With rigid-ion Morse (force field), we obtain for monoclinic ZrO2 a volume of 11.8 Å³/atom. Experimentally, ZrO2 (P21/c) has a volume of 11.72 Å³/atom (diffraction). Calculations on BaAgSO (space group Pmmm) with r2SCAN-L yield a volume of 22.1 Å³/atom. Calculations on Nb5Cr (space group Cmmm) (pressure: 5 GPa) with r2SCAN+rVV10 yield a volume of 16.4 Å³/atom. With DFT-LDA, we obtain for hexagonal VSi2 (ε_biax = +1% in the (11-20) plane) a volume of 12.5 Å³/atom. When unstrained VSi2 (P6422) is measured, the volume is 12.82 Å³/atom (diffraction).